Simulation summary

We ran GGA-PBE on Ta4NbC5 (R-3m, #166) (-1% biaxial strain in the (0001) plane) and found that its lattice constant a is 3.136 Å, its cell length c is 39.08 Å, its ρ is 13.12 g/cm3, its mean distance to the closest neighbouring atom is 2.227 Å, its minimum first-shell distance around C is 2.219 Å and its longest C–neighbour distance in the first coordination sphere is 2.240 Å. When a two-dimensional (2D) nanosheet of WS2 is calculated with GGA-PBE, the lattice constant a is 3.187 Å, the mean distance to the closest neighbouring atom is 2.420 Å and the z_max − z_min of the atomic positions is 3.143 Å. When Ni4AuCuSn2 (R-3m) (+3% biaxial strain in the (0001) plane) is calculated with GGA-PBEsol, the lattice constant a is 4.364 Å, the cell length c is 20.48 Å, the ρ is 10.81 g/cm3, the mean distance to the closest neighbouring atom is 2.508 Å, the minimum first-shell distance around Cu is 2.484 Å and the longest Cu–neighbour distance in the first coordination sphere is 2.644 Å. We ran GGA-PBEsol on HfZrTi2Si4 (Pm) (+2.4% biaxial strain in the (001) plane) and found that its lattice constant a is 5.242 Å, its b lattice parameter is 3.778 Å, its cell length c is 6.577 Å, its ρ is 6.093 g/cm3, its mean distance to the closest neighbouring atom is 2.560 Å and its minimum first-shell distance around Hf is 2.677 Å. We ran GGA-PBE on Mn5FeSn2 (Amm2, #38) and found that its lattice constant a is 4.301 Å, its b lattice parameter is 5.452 Å, its cell length c is 9.416 Å, its ρ is 8.543 g/cm3, its mean distance to the closest neighbouring atom is 2.519 Å and its minimum first-shell distance around Fe is 2.442 Å. We ran GGA-PBEsol on Ta2TiSi6 (C222) (-3% uniaxial strain along [010]) and found that its lattice constant a is 4.751 Å, its b lattice parameter is 7.972 Å, its cell length c is 6.580 Å, its ρ is 7.706 g/cm3, its mean distance to the closest neighbouring atom is 2.551 Å and its minimum first-shell distance around Ta is 2.594 Å. We ran GGA-PBE on TaNbN2 (P-6m2, #187) (+3% biaxial strain in the (11-20) plane) and found that its lattice constant a is 3.031 Å, its cell length c is 5.766 Å, its ρ is 11.19 g/cm3, its mean distance to the closest neighbouring atom is 2.234 Å, its minimum first-shell distance around N is 2.231 Å and its longest N–neighbour distance in the first coordination sphere is 2.288 Å. We ran GGA-PBE on Ru2PtNi (P4mm, #99) (+1.2% biaxial strain in the (001) plane) and found that its lattice constant a is 2.729 Å, its cell length c is 7.368 Å, its ρ is 13.80 g/cm3, its mean distance to the closest neighbouring atom is 2.628 Å, its minimum first-shell distance around Ni is 2.616 Å and its longest Ni–neighbour distance in the first coordination sphere is 2.729 Å. When Co3NiSiPb (P3m1, #156) (-1.5% uniaxial strain along [0001]) is calculated with GGA-PBEsol, the lattice constant a is 3.946 Å, the cell length c is 5.647 Å, the ρ is 10.27 g/cm3, the mean distance to the closest neighbouring atom is 2.344 Å, the minimum first-shell distance around Pb is 2.604 Å and the longest Pb–neighbour distance in the first coordination sphere is 3.162 Å. Experiment gives Li3Ag (Fm-3m) a = 6.515 Å (X-ray powder diffraction). When Li3Ag (Fm-3m) is calculated with GGA-PBEsol, the lattice constant a is 6.368 Å, the ρ is 3.311 g/cm3, the mean distance to the closest neighbouring atom is 2.757 Å, the minimum first-shell distance around Ag is 2.757 Å and the longest Ag–neighbour distance in the first coordination sphere is 2.757 Å. When MnFe2Ni9 (Cmmm) (at 3 GPa) is calculated with GGA-PBEsol, the lattice constant a is 4.925 Å, the b lattice parameter is 14.77 Å, the cell length c is 3.480 Å, the ρ is 9.116 g/cm3, the mean distance to the closest neighbouring atom is 2.446 Å and the minimum first-shell distance around Mn is 2.463 Å. Experimentally, unstrained ZnO (wurtzite, P63mc) has a = 3.249, c = 5.205 Å (synthetic). Experimentally, unstrained ZnO (zincite, P63mc) has a density of 5.68 g/cm³ (specific gravity). When ZnO (-3% biaxial strain in the (0001) plane) is calculated with GGA-PBEsol, the lattice constant a is 3.135 Å, the cell length c is 5.371 Å, the ρ is 5.914 g/cm3, the mean distance to the closest neighbouring atom is 1.952 Å, the minimum first-shell distance around O is 1.952 Å and the longest O–neighbour distance in the first coordination sphere is 1.953 Å.